Measurements on HgPdCs2Cl6 (I4/mmm) find a volume of 30.03 Å³/atom (diffraction). When HgPdCs2Cl6 (I4/mmm, tetragonal) is calculated with HSE, the volume is 31.9 Å³/atom.

We ran rVV10 on SnHf3Se6Te2 (Cm, monoclinic) and found that its volume is 27.9 Å³/atom.

When PbCuSc (P-62m, hexagonal) is calculated with GGA-PBEsol, the volume is 19.4 Å³/atom.

When Ag2BaF12 (P-4m2, tetragonal) is calculated with r²SCAN+D3(BJ), the volume is 16.2 Å³/atom.

When Cd2MgTe2Se (P1, triclinic) is calculated with PET-OMat-S (machine-learned potential), the volume is 33.3 Å³/atom.

When Nb2Ba2O7 (C2/m, monoclinic) is calculated with HSE, the volume is 20.5 Å³/atom.

When BiLuO4 (P2_1/c, monoclinic) is calculated with r²SCAN, the volume is 13.1 Å³/atom.

When ZnAgCu5O8 (Immm, orthorhombic) is calculated with GAM, the volume is 13.8 Å³/atom.